We ran PBEsol on Ag3 Au2 In2 Pd3 (Pm) (Pm chemical order, 29% hetero-pairs) and found that its density is 12.34 g cm⁻³, its average nearest-neighbor distance ⟨d$_{NN}$⟩ is 2.768 Å, its a is 5.076 Å, its b is 2.998 Å, its c is 11.31 Å and its β angle of the conventional unit cell is 98.10 °.
When O6 Os1 Sr2 Zn1 (Fm$\bar{3}$m) is calculated with PBEsol, the density is 7.080 g cm⁻³, the average nearest-neighbor distance ⟨d$_{NN}$⟩ is 2.106 Å, the a is 7.906 Å and the average distance from the Zn site to its 6 nearest neighbors is 2.035 Å.
We ran PBEsol on Cd1 O3 Sn1 (R3c) and found that its density is 7.421 g cm⁻³, its average nearest-neighbor distance ⟨d$_{NN}$⟩ is 2.088 Å, its a is 5.545 Å, its c is 14.07 Å and its closest interatomic contact involving tin is 2.058 Å. When Cd1 O3 Sn1 (perovskite type, Pnma) is measured, the density is 7.615 g/cm³ (X-ray cell volume).
When Ba1 Ca1 Hf2 O6 (Amm2) is calculated with LDA, the density is 7.643 g cm⁻³, the average nearest-neighbor distance ⟨d$_{NN}$⟩ is 2.129 Å, the a is 8.148 Å, the b is 5.751 Å, the c is 5.846 Å and the average distance from the Ca site to its 12 nearest neighbors is 2.868 Å.
When As2 Cd1 Si1 (P3m1) is calculated with LDA, the density is 5.074 g cm⁻³, the average nearest-neighbor distance ⟨d$_{NN}$⟩ is 2.395 Å, the a is 4.018 Å, the c is 6.794 Å and the average distance from the As site to its 4 nearest neighbors is 2.492 Å. In the lab, As2 Cd1 Si1 (chalcopyrite, I-42d) shows a density of 5.12 g/cm³ (from lattice constants).
We ran PBEsol on Al6 Co1 Ni2 (I4/mmm) and found that its density is 4.189 g cm⁻³, its average nearest-neighbor distance ⟨d$_{NN}$⟩ is 2.431 Å, its a is 3.980 Å, its c is 16.93 Å and its mean first-shell distance ⟨R⟩ for the Al site is 2.626 Å.
When PtAu2 (Cmcm) is calculated with PBE, the density is 19.11 g cm⁻³, the average nearest-neighbor distance ⟨d$_{NN}$⟩ is 2.856 Å, the a is 4.129 Å, the b is 12.10 Å, the c is 4.098 Å and the average distance from the Pt site to its 12 nearest neighbors is 2.885 Å.
We ran PBE on ordered Cd$_{0.8}$Zn$_{0.2}$O (I4/mmm) and found that its density is 7.556 g cm⁻³, its average nearest-neighbor distance ⟨d$_{NN}$⟩ is 2.263 Å, its a is 3.347 Å, its c is 23.35 Å and its average distance from the Cd site to its 6 nearest neighbors is 2.373 Å.
When Be1 Hg4 Se1 Te4 (R3m) is calculated with PBEsol, the density is 7.503 g cm⁻³, the average nearest-neighbor distance ⟨d$_{NN}$⟩ is 2.653 Å, the a is 4.431 Å, the c is 54.71 Å and the average distance from the Be site to its 4 nearest neighbors is 2.578 Å.
We ran PBEsol on ordered Hf$_{0.75}$Zr$_{0.25}$O$_{2}$ (Amm2) and found that its density is 9.611 g cm⁻³, its average nearest-neighbor distance ⟨d$_{NN}$⟩ is 2.061 Å, its a is 3.561 Å, its b is 7.120 Å, its c is 10.29 Å and its average distance from the Zr site to its 4 nearest neighbors is 2.073 Å.
When Cu2 Hf1 Mg1 O4 (P$\bar{6}$m2) is calculated with PBE, the density is 6.583 g cm⁻³, the average nearest-neighbor distance ⟨d$_{NN}$⟩ is 2.064 Å, the a is 3.641 Å, the c is 8.653 Å and the average distance from the Hf site to its 5 nearest neighbors is 2.087 Å.
When Al1 Ga1 In2 N6 Y2 (Pm) is calculated with PBE, the density is 6.608 g cm⁻³, the average nearest-neighbor distance ⟨d$_{NN}$⟩ is 2.230 Å, the a is 5.723 Å, the b is 3.295 Å, the c is 7.838 Å and the β angle of the conventional unit cell is 90.33 °.
We ran r²SCAN on Bi2 Se4 Sn1 (I$\bar{4}$m2) and found that its density is 6.899 g cm⁻³, its average nearest-neighbor distance ⟨d$_{NN}$⟩ is 2.930 Å, its a is 5.914 Å, its c is 11.73 Å and its average distance from the Bi site to its 6 nearest neighbors is 2.947 Å.
We ran PBEsol on N6 Sc5 Y1 (C2/m) and found that its density is 4.713 g cm⁻³, its average nearest-neighbor distance ⟨d$_{NN}$⟩ is 2.234 Å, its a is 16.67 Å, its b is 3.208 Å, its c is 5.560 Å and its β angle of the conventional unit cell is 109.5 °.
We ran PBEsol on Ge2 Nb1 Ti1 (Amm2) and found that its density is 7.334 g cm⁻³, its average nearest-neighbor distance ⟨d$_{NN}$⟩ is 2.706 Å, its a is 8.407 Å, its b is 3.060 Å and its average distance from the Nb site to its 12 nearest neighbors is 2.862 Å.
When Pb4S3Se (R-3m) is calculated with PBEsol, the density is 7.915 g cm⁻³, the average nearest-neighbor distance ⟨d$_{NN}$⟩ is 2.965 Å, the a is 4.208 Å, the c is 41.21 Å and the average distance from the Pb site to its 6 nearest neighbors is 2.975 Å.
When C2 O8 Si1 Sn1 (Immm) is calculated with PBEsol, the density is 4.537 g cm⁻³, the average nearest-neighbor distance ⟨d$_{NN}$⟩ is 1.483 Å, the a is 4.931 Å, the b is 6.335 Å, the c is 7.001 Å and the average distance from the C site to its 6 nearest neighbors is 1.801 Å.
When hexagonal diamond (C) is calculated with PBEsol, the density is 3.537 g cm⁻³, the average nearest-neighbor distance ⟨d$_{NN}$⟩ is 1.536 Å, the a is 2.501 Å, the c is 4.164 Å and the average distance from the C site to its 4 nearest neighbors is 1.542 Å. When it is measured, a = 2.52, c = 4.12 Å (diffraction). When C (phase not stated) is measured, the density is 3.5 g/cm³ (293 K, higher of two allotrope values).
When tetragonal perovskite SrSnO$_{3}$ is calculated with PBE, the density is 6.136 g cm⁻³, the average nearest-neighbor distance ⟨d$_{NN}$⟩ is 2.189 Å, the a is 5.742 Å, the c is 8.348 Å and the average distance from the Sn site to its 6 nearest neighbors is 2.083 Å. Experimentally, SrSnO3 (perovskite, Pnma) has a density of 6.434 g/cm³ (from unit-cell volume).
We ran PBEsol on Ba1 Ge1 O3 (Amm2) and found that its density is 6.149 g cm⁻³, its average nearest-neighbor distance ⟨d$_{NN}$⟩ is 1.964 Å, its a is 3.435 Å, its b is 6.279 Å and its average distance from the Ge site to its 4 nearest neighbors is 1.811 Å. In the lab, Ba1 Ge1 O3 (hexagonal) shows a density of 4.73 g/cm³.
When Cl1 P1 W1 (P$\bar{6}$m2) is calculated with PBE+D3(BJ), the density is 8.188 g cm⁻³, the average nearest-neighbor distance ⟨d$_{NN}$⟩ is 2.503 Å, the a is 3.012 Å, the c is 12.92 Å and the average distance from the Cl site to its 3 nearest neighbors is 2.526 Å.
We ran PBEsol on Ga2 N1 P1 (P3m1) and found that its density is 4.953 g cm⁻³, its average nearest-neighbor distance ⟨d$_{NN}$⟩ is 2.086 Å, its a is 3.513 Å and its c is 17.35 Å.
We ran r²SCAN on Bi2 Ge2 Se1 Te4 (Cm) and found that its density is 6.501 g cm⁻³, its average nearest-neighbor distance ⟨d$_{NN}$⟩ is 2.800 Å, its a is 13.72 Å, its b is 6.053 Å, its c is 9.684 Å and its β angle of the conventional unit cell is 133.0 °.
We ran rev-vdW-DF2 on B1 N1 (P$\bar{6}$m2) and found that its density is 3.488 g cm⁻³, its average nearest-neighbor distance ⟨d$_{NN}$⟩ is 1.812 Å, its a is 2.472 Å, its c is 2.232 Å and its closest interatomic contact involving boron is 1.812 Å. When B1 N1 (cubic, F-43m) is measured, the density is 3.48 g/cm³ (theoretical full density).
We ran PBEsol on ordered Al$_{0.75}$In$_{0.25}$P (P$\bar{4}$3m) (+0.5% biaxial strain parallel to (001)) and found that its density is 3.062 g cm⁻³, its average nearest-neighbor distance ⟨d$_{NN}$⟩ is 2.399 Å, its shortest center-to-vertex distance in the Al coordination polyhedron is 2.382 Å, its largest Al–ligand distance in the first coordination shell is 2.382 Å and its ε$_{zz}$ (z normal to the (001) plane) is -0.535 %.
We ran PBEsol on KNbS3 (R3m) and found that its density is 3.315 g cm⁻³, its average nearest-neighbor distance ⟨d$_{NN}$⟩ is 2.498 Å, its a is 6.827 Å, its c is 8.497 Å and its average distance from the S site to its 2 nearest neighbors is 2.450 Å.
When ordered Sc$_{0.5}$Al$_{0.5}$N (P3m1) is calculated with PBEsol, the density is 3.382 g cm⁻³, the average nearest-neighbor distance ⟨d$_{NN}$⟩ is 1.952 Å, the a is 3.305 Å, the c is 10.38 Å and the average distance from the Sc site to its 4 nearest neighbors is 2.051 Å.
We ran PBEsol on Ga1 Lu1 O3 (Imm2) and found that its density is 8.848 g cm⁻³, its average nearest-neighbor distance ⟨d$_{NN}$⟩ is 1.991 Å, its a is 3.201 Å, its b is 11.12 Å, its c is 6.173 Å and its mean first-shell distance ⟨R⟩ for the Lu site is 2.227 Å. Experimentally, Ga1 Lu1 O3 (phase not stated) has a density of 8.8 g/cm³.
When C1 Li6 S1 (P$\bar{6}$m2) (-1.5% biaxial strain parallel to (0001)) is calculated with PBEsol, the density is 1.495 g cm⁻³ and the ε$_{zz}$ (z normal to the (0001) plane) is 0.190 %.
We ran PBEsol on Hf3NiSi4 (Pm) and found that its density is 9.290 g cm⁻³, its average nearest-neighbor distance ⟨d$_{NN}$⟩ is 2.467 Å, its a is 5.080 Å, its b is 3.772 Å, its c is 6.709 Å and its β angle of the conventional unit cell is 100.8 °.
When InAlO3 (R32) (R32 order with 88% unlike pairs) is calculated with PBE, the density is 5.767 g cm⁻³, the average nearest-neighbor distance ⟨d$_{NN}$⟩ is 1.969 Å, the a is 5.217 Å and the c is 27.82 Å.
When Se4 Te4 V3 W1 (P3m1) is calculated with rVV10, the density is 6.763 g cm⁻³, the average nearest-neighbor distance ⟨d$_{NN}$⟩ is 2.624 Å, the a is 3.496 Å, the c is 26.97 Å and the average distance from the V site to its 6 nearest neighbors is 2.656 Å.